DFT results

We ran PET-OMat-S (machine-learned potential) on PbGe3 in P-4m2 (remark: without LO-TO splitting) and found that its highest zone-center phonon frequency is 231 cm-1.

We ran DD-r2SCANH on GeSi3O8 in Cmmm and found that its calculated band gap is 7.69 eV.

We ran DFT-PBEsol on Al2GaIr in Cmcm and found that its calculated band gap is 0.00 eV.

We ran DFT-PBEsol on Pd5Ta in Cmmm (biaxially strained by +2.4% in the (010) plane) and found that its lowest optical phonon at the zone centre (negative if imaginary) is 92.86 cm⁻¹.

When W2InScO8 in P-3m1 (at p = 8 GPa) is calculated with DFT-r2SCAN, the lowest optical phonon at the zone centre (negative if imaginary) is -91.91 cm⁻¹, the mean electronic relative permittivity is 3.931, the long-wavelength refractive index (mean over directions) is 1.983 and the birefringence (extraordinary less ordinary index) is -0.131.

We ran DFT-PBEsol on SrPd2Sn2 in P-1 (remark: doubtful: the cells may differ in a second way, such as a distortion that only some of them made, so their differences needn't come from the stated change) and found that its density of states within about 0.4 eV of the Fermi level is 0.425 states/eV per atom and its highest zone-centre vibration of the computed cell is 201.7 cm⁻¹.

When FeV3 in Pm-3n (biaxially strained by -0.75% in the (001) plane) is calculated with PET-OMat-S (machine-learned potential), the energy relative to the unstrained cell is 2.007 meV/atom and the mean in-plane stress, positive in tension is -3.422 GPa.

We ran DFT (LDA) on LuAuSi in P63/mmc (on the lattice of LaAuSi) and found that its calculated band gap is 0.00 eV.

We ran DFT-HSE06 on SnCd2SiAsSb3 in P1 and found that its formation energy is -0.07 eV/atom.

When Nb2Pd in I4/mcm is calculated with DFT-r2SCAN (remark: without LO-TO splitting), the highest zone-center phonon frequency is 303 cm-1.

When CuIrMg4 in I422 is calculated with PET-OMat-S (machine-learned potential), the bulk modulus is 66 GPa.

We ran PET-OMat-S (machine-learned potential) on LaSc2Zn in P4mm and found that its lowest optical phonon at the zone centre (negative if imaginary) is 85.95 cm⁻¹.

We ran DFT-PBEsol on NiMg2O3 in Immm (uniaxially strained by -1% along [100]) and found that its volume is 9.1 Å³/atom.

We ran DFT-PBEsol on ZnNaLi2F6 in I4/m and found that its density is 2.962 g/cm³, its mean distance to the nearest neighbour is 2.003 Å, its lattice constant a is 5.592 Å, its lattice constant c is 7.754 Å and its mean distance from the Li site to its 12 nearest neighbours is 2.820 Å.

We ran DFT-PBEsol on Cd4Sr4SiGe3 in I4mm (with the lattice vectors of Ca4Cd4SiGe3) and found that its calculated band gap is 0.00 eV.

When SrThF6 in Fm-3m is calculated with DFT-HSE06, the bulk modulus is 45 GPa.

We ran DFT-r2SCAN on Mg6SeTe5 in R3 and found that its density is 3.682 g/cm³, its mean distance to the nearest neighbour is 2.709 Å, its lattice constant a is 7.821 Å, its lattice constant c is 22.04 Å and its mean distance from the Mg site to its 4 nearest neighbours is 2.764 Å.

When Cs2P2SO5 in Imm2 is calculated with B1WC, the calculated band gap is 5.56 eV.

When Sn2MnCr3 in P4mm is calculated with rSCAN, the density of states within about 0.2 eV of the Fermi level is 0.953 states/eV per atom.

When InSc2Al in Pmmm is calculated with DFT-HSE06, the bulk modulus is 77 GPa.

When ScPdAuZn in F-43m is calculated with HSE03+SOC, the density of states within about 0.2 eV of the Fermi level is 0.403 states/eV per atom and the mean Fermi velocity is 7.910 10⁵ m/s.

We ran MACE-MPA-0 (machine-learned potential) on NiFePt2Ca4N2 in I4/mmm and found that its shear modulus (Hill average) is 47.38 GPa, its Young's modulus (Hill average) is 120.3 GPa, its highest zone-centre vibration of the computed cell is 764.3 cm⁻¹, its energy of mixing from Ca2PtNiN and Ca2PtFeN in the P4/mmm structure is -12.82 meV/atom, its Poisson's ratio (Hill average) is 0.269 and its longitudinal speed of sound in a polycrystal is 4.785 km/s.

We ran DFT-PBEsol on Pd2Na in Fd-3m and found that its phonon-limited resistivity at 300 K is 9.3 μΩ cm.

When Ga3P2As in Pmm2 is calculated with DFT-r2SCAN (remark: without LO-TO splitting), the highest zone-center phonon frequency is 381 cm-1.

When Zn2Rh3Sb in P-3m1 (uniaxially strained by +3% along [11-20]) is calculated with DFT-HSE06, the volume is 14.6 Å³/atom.

We ran SevenNet-l3i5 (machine-learned potential) on RuNbTa in Fmmm and found that its volume is 17.7 Å³/atom.

When ZrSi2CGe2 in Imm2 (biaxially strained by +3% in the (100) plane) is calculated with DFT-PBEsol, the lowest optical phonon at the zone centre (negative if imaginary) is 49.03 cm⁻¹.

When K2SiH6 in Fm-3m is calculated with DFT (LDA), the volume is 11.7 Å³/atom.

When InSbS4 in P2/m (-1.5% [010] uniaxial strain, lateral dimensions fixed) is calculated with r2SCAN0, the calculated smallest direct gap is 2.487 eV.

As measured, CaCN2 (R-3m) has a volume of 14.54 Å³/atom (diffraction). When CaCN2 in R-3m is calculated with WC, the volume is 14.3 Å³/atom.

When VWTiRu in F-43m is calculated with DFT (LDA), the density of states within about 0.2 eV of the Fermi level is 0.529 states/eV per atom, the mean Fermi velocity is 4.918 10⁵ m/s, the shear modulus (Hill average) is 94.69 GPa, the Young's modulus (Hill average) is 253.3 GPa, the elastic constant C11 is 424.8 GPa and the elastic constant C12 is 177.7 GPa.

We ran BEEF-vdW on Rb2CdZnF6 in Fm-3m and found that its formation energy is -2.63 eV/atom.